Computed values

Mo$_{2}$CoGe [F-43m] by DFT-LDA -> mean atomic volume 13.5 Å³/atom
NdGeSi [Cmcm] by DFT (PBEsol) -> electronic DOS in a window of about ±0.2 eV centered on the Fermi energy 2.177 states/eV per atom, near-E$_{F}$ spin polarization 64.44 %, max. atomic spin moment m$_{s}$ 3.108 μB
CeScNi$_{2}$Bi$_{2}$ [P-4m2] by PBEsol+SOC -> magnetic moment per atom 0.14 μB per atom
Se$_{2}$S [P2$_{1}$], -2.4% equibiaxial strain in (001) by rev-vdW-DF2 (remark: doubtful: it relaxed to a cell whose proportions differ from the given one's by over 8%) -> direction-averaged hole mass m$_{h}$ (harmonic mean) 0.552 m_e, energy difference ΔE with respect to the unstrained lattice 3.243 meV/atom, average in-plane normal stress (+ tensile, − compressive) -0.806 GPa
Cu$_{2}$Ga$_{2}$S$_{3}$Te [C2] by DFT (PBEsol) -> lattice parameter a 12.10 Å, lattice parameter b 5.446 Å, unit-cell edge length c 5.468 Å, volumetric mass density 5.041 g/cc, mean distance to the closest neighbouring atom 2.317 Å, β angle of the conventional unit cell 116.3 °
NbMoW$_{2}$Ru$_{4}$Co$_{8}$ [I4mm], at 7.5 gigapascals by PBEsol+DMFT -> calculated band gap 0.00 eV
Gd$_{2}$Cu$_{2}$In [P4/mbm] by MACE-MPA-0 (machine-learned potential) (remark: without LO-TO splitting) -> top zone-centre optical mode 167 1/cm
CsIF$_{6}$ [R-3m] by r2SCAN meta-GGA -> heat of formation -2.07 eV/atom
ScSe$_{2}$ [C2/m] by rSCAN -> calculated band gap 0.41 eV
CCl$_{3}$F$_{3}$Ge [C2/m], +2% strain applied along the [100] axis by r2SCAN+rVV10+SOC -> calculated band gap 5.20 eV
Sc$_{3}$Au$_{2}$Ga [P4/mmm] by HSE12s -> electronic DOS in a window of about ±0.2 eV centered on the Fermi energy 0.403 states/eV per atom
Ir$_{12}$Co$_{2}$Ni [I4/m] by r2SCAN meta-GGA (remark: doubtful) -> mean atomic volume 13.7 Å³/atom
A15 Cr$_{3}$Rh, -1% equibiaxial strain in (001) by r2SCAN meta-GGA -> mean atomic volume 12.0 Å³/atom
C$_{6}$Al$_{2}$Cl$_{10}$N$_{2}$S$_{4}$ [P-1], +1% strain applied along the [001] axis by r2SCAN+D4 -> calculated band gap 0.92 eV
ordered Ni$_{2}$Si$_{0.5}$Ge$_{0.5}$ [Pmn2$_{1}$] by SevenNet-0 (machine-learned potential) -> mean atomic volume 11.4 Å³/atom
CrMn$_{2}$I$_{6}$ [C2/m] by PBEsol+DMFT -> maximum dynamically screened moment of a d shell in the paramagnetic state 4.877 μB, largest instantaneous d-shell magnetic moment 4.889 μB
Fe4IrCuGe2 [P-4m2] by HISS -> electronic DOS in a window of about ±0.2 eV centered on the Fermi energy 0.193 states/eV per atom, near-E$_{F}$ spin polarization 14.76 %, max. atomic spin moment m$_{s}$ 3.294 μB
Co$_{3}$NiCu$_{2}$ [P4mm] by PBEsol+SOC -> magnetic moment per atom 0.89 μB per atom
LuScTe$_{2}$ [P-3m1] by rMS-RPBEl (remark: doubtful: the cell isn't fully relaxed) -> heat of formation -1.16 eV/atom
Y$_{2}$SeO$_{6}$ [I-42m], using the Y$_{2}$SO$_{6}$ cell parameters by rMS-RPBEl (remark: doubtful) -> direction-averaged hole mass m$_{h}$ (harmonic mean) 1.913 m_e
CsLiCdSe$_{2}$ [Cm] by DFT (PBEsol) (remark: doubtful: it relaxed to a cell whose proportions differ from the given one's by over 8%) -> heat of formation -1.04 eV/atom
AuCu$_{2}$GaS$_{4}$ [I-42m], +2% equibiaxial strain in (001) by DFT (PBEsol) -> mean atomic volume 19.1 Å³/atom
zircon-type LuVO4 [I41/amd] by HSE06 hybrid DFT -> calculated E$_{g}$^dir 4.561 eV, direction-averaged hole mass m$_{h}$ (harmonic mean) 4.775 m_e [experiment: band gap 3.76 eV (optical absorption)]
C$_{2}$N$_{4}$O$_{4}$Te$_{3}$ [C2/c], uniaxially strained by +2.4% along [010], zero transverse strain by HSE06+D3 -> calculated band gap 1.40 eV